DFT results

Compound; Symmetry; Theory; Volume [Å³/atom]; experiment
BaPdP; P-6m2; optB86b-vdW; 24.0; -
CsRhGe; #129; r²SCAN+rVV10; 26.9; -
ZrSn; #216; r²SCAN+rVV10; 35.2; -
molybdenum ditelluride (MoTe2); #160; HSE06+D3; 23.1; MoTe2 (P63/mmc): volume 24.96 Å³/atom (diffraction)